[HSE] Cs₃I₂ORb [No. 71]: computed smallest direct gap = 1.980 eV
[DD-r²SCANH] C₂₂F₁₄ [No. 12], under an applied pressure of 4 GPa: computed smallest direct gap = 3.900 eV; vs experiment: C22F14 (P21/c): optical gap = 1.78 eV (film, spectroscopic ellipsometry)
[r²SCAN+rVV10] O₃₀W₆Zr₇ [No. 143], at the lattice parameters of Ti₇W₆O₃₀: density of states within about 0.4 eV of the Fermi level = 0.247 states/eV per atom
[HSE] α-B [R-3m], +0.8% biaxial strain in the (11-20) plane: volume = 7 Å³/atom; vs experiment: unstrained B (R-3m): volume = 7.32 Å³/atom (diffraction)